{"compound": "Co2 P2 Sm1", "space_group": "#62", "method": "r²SCAN", "bulk modulus [GPa]": 157}
{"compound": "Ga1 Pt1 Zn2", "space_group": "#123", "method": "r²SCAN+rVV10", "magnetic moment [μB/atom]": 0.0}
{"compound": "Nb2 Pd1 Se6", "space_group": "#36", "method": "r²SCAN+rVV10", "formation energy [eV/atom]": -0.8}
{"compound": "Be2 Cd1 Te4 Zn1", "space_group": "#4", "method": "r²SCAN+rVV10", "density [g/cm³]": 5.53, "energy above competing phases [meV/atom]": 20, "cohesive energy [eV/atom]": 3.06}
{"compound": "Al1 Cu1 S1 Te1", "space_group": "#9", "method": "DD-RSH-CAM with spin-orbit coupling", "calculated excess of the least direct gap over the band gap by DD-RSH-CAM [eV]": 0.01}
{"compound": "Cl1 O3 Sn2 Y1", "space_group": "#129", "method": "r²SCAN", "formation energy [eV/atom]": -2.2}
{"compound": "Rh1 Te10 Ti4", "space_group": "#12", "method": "r²SCAN+rVV10", "bulk modulus [GPa]": 30}
{"compound": "Co1 Fe1 Mo1 Nb1 Si2", "space_group": "#31", "method": "r²SCAN", "magnetic moment [μB/atom]": 0.0}
{"compound": "C4 Co1 Sc3", "space_group": "#71", "system": "dilute O solute", "method": "r²SCAN", "heat of solution of O on C's site [eV]": -2.83, "heat of solution of O on C's site at saturation [eV]": 3.40, "change of volume by one atom of O on C's site [Å³]": -1.3}
{"compound": "K1 Mo2 O5", "space_group": "#62", "system": "(001) surface", "method": "r²SCAN", "adsorption energy of whole H2 in r2SCAN [eV]": -0.07}
{"compound": "CoScO₃ perovskite", "method": "r²SCAN", "density [g/cm³]": 5.47, "energy above competing phases [meV/atom]": 31, "cohesive energy [eV/atom]": 6.02}
{"compound": "F7 Ta1 Tl2", "space_group": "#14", "method": "r²SCAN", "shear modulus [GPa]": 7, "Young's modulus [GPa]": 20}
{"compound": "wurtzite-derived BeCN₂", "method": "r²SCAN", "formation energy [eV/atom]": -0.5}
{"compound": "Sr27OTe26", "space_group": "Fm-3m", "system": "no spin", "method": "r²SCAN", "formation energy [eV/atom]": -2.0}
{"compound": "Ba1 Ge2 La1", "space_group": "#59", "system": "(001) surface", "method": "r²SCAN", "work function [eV]": 2.1}
{"compound": "TiSi17N24", "space_group": "Pm", "method": "HSE", "calculated band gap [eV]": 3.4}
{"compound": "Ag1 Ca3 Ce1 O13 V3", "space_group": "#2", "method": "r²SCAN+U", "formation energy [eV/atom]": -2.8}
{"compound": "Mg12 Re1 Te16 Zn3", "space_group": "#217", "method": "r²SCAN+rVV10", "density [g/cm³]": 4.37, "energy above competing phases [meV/atom]": 132, "cohesive energy [eV/atom]": 3.09}
{"compound": "delafossite AgAlO2", "space_group": "R-3m", "system": "Be on Al's site", "method": "the study of a defect (r²SCAN, against HSE06's band edges)", "dopant's formation energy in mid-gap [eV]": 1.94}
{"compound": "Mn2O3", "space_group": "R-3", "observed": "Mn2O3 (Pbca): ordered moment = 3.3 μB (for Mn, 2 K, neutron powder diffraction)", "method": "r²SCAN+U", "largest atomic moment [μB]": 4.06, "magnetisation [T]": 0.00, "lead of parallel spins over the best other order [meV per magnetic atom]": -18}
{"compound": "Ti2GeO6", "space_group": "I4/m", "method": "HSE", "calculated band gap [eV]": 4.0}
{"compound": "BeZn2Si3As6", "space_group": "Pna21", "method": "DD-RSH-CAM with spin-orbit coupling", "calculated band gap [eV]": 1.6}
{"compound": "Mg4VO5", "space_group": "I4/m", "method": "r²SCAN+U", "magnetic moment [μB/atom]": 0.0}
{"compound": "Bh-ordered CoPt", "observed": "CoPt (CuAuI type, P4/mmm): ordered moment = 1.6 μB (for Co, ordered); CoPt (L1_0, P4/mmm): saturation magnetisation = 1.02 T", "method": "r²SCAN", "largest atomic moment [μB]": 2.15, "magnetisation [T]": 1.02, "size of the spin polarisation at Fermi level [%]": 64, "lead of parallel spins over the best other order [meV per magnetic atom]": 165.6}